revPBE gives ZrNb2 (0 1 0) (Fmmm) (4.9 Å thin film) an E_vac − E_F of 3.8 eV. PBEsol gives AuCuIn2 (10-10) (P-3m1) (10.9 Å thin film) an E_vac − E_F of 4.0 eV. PBEsol gives Au3Ag2 (0 0 1) (Immm) (21.5 Å thin film) an E_vac − E_F of 4.3 eV. LDA predicts that a two-dimensional structure of TaZrS4 (P2/m) (number of layers: 4) has an E_vac − E_F of 5.5 eV. r2SCAN predicts that CoB (0 0 1) (Pnma) (7.8 Å thin film) has an E_vac − E_F of 5.2 eV. r2SCAN predicts that a thin film exposing the (001) face of ZrNi (around 8 angstroms thick, outermost nickel swapped out for platinum) has an E_vac − E_F of 4.2 eV. PBE predicts that BaNi2As2 (0 0 1) (C2/m) (7.8 Å thin film) has an E_vac − E_F of 4.1 eV. PBE predicts that Ni2GeSi (0 1 0) (P2_1/m) (5.1 Å thin film) has an E_vac − E_F of 4.5 eV. LDA gives AgCu (1 1 0) (P4/nmm) (4.0 Å thin film) (remark: doubtful: the k-mesh, or the interpolation on it, may be too coarse) an E_vac − E_F of 5.0 eV. PBEsol gives a (111) film of AuGa2 (about 14 Å thick, with Sb for the outermost Ga) an E_vac − E_F of 4.3 eV. PBEsol predicts that a two-dimensional structure of ZrSnS2Se2 (Pm) (1-layer slab) (remark: doubtful) has an E_vac − E_F of 5.9 eV. optB88-vdW gives PdAuSn8 (0 1 0) (C222) (11.5 Å thin film) an E_vac − E_F of 4.2 eV. PBEsol predicts that Ni2Si (0 1 0) (Pnma) (3.7 Å thin film) has an E_vac − E_F of 4.9 eV. In experiments on Ni2Si (Pnma), the work function is 4.79 eV (polycrystal). PBEsol predicts that the (100) surface of MnP-type IrSi (Pnma) (11.1 Å film) has an E_vac − E_F of 5.0 eV. Experimentally, IrSi (Pnma) has a work function of 5.08 eV (photoemission in UHV). PBEsol gives a two-dimensional structure of TaSnSe4 an E_vac − E_F of 5.3 eV. PBE predicts that FeCoNi (0 1 0) (Imm2) (3.5 Å thin film) has an E_vac − E_F of 4.6 eV.